DFT results

Q: What does r2SCAN0 give for calcium hexaboride [No. 221]?
A: The enthalpy of formation is -0.48 eV per atom.
Experiment gives it a formation enthalpy of -28.6 kcal/mol (298 K).

Task: estimate the rVV10 result for AlB2-type LuB2 [P6/mmm].
Answer: cell parameter a 3.237 Å and cell length c 3.725 Å
Experimentally, it has a = 3.239, c = 3.694 Å (hexagonal AlB2 type, powder XRD).

Q: What does rVV10 give for tricobalt tetroxide [No. 227]?
A: The enthalpy of formation is -1.23 eV per atom.
In the lab, Co3O4 (Fd-3m) shows a formation enthalpy of -892 kJ/mol (298 K, thermochemical tables).

Q: What does r²SCAN give for potassium triniobate [No. 63] (remark: the highest polar mode's)?
A: The Γ-point TO mode frequency is 993 cm^-1.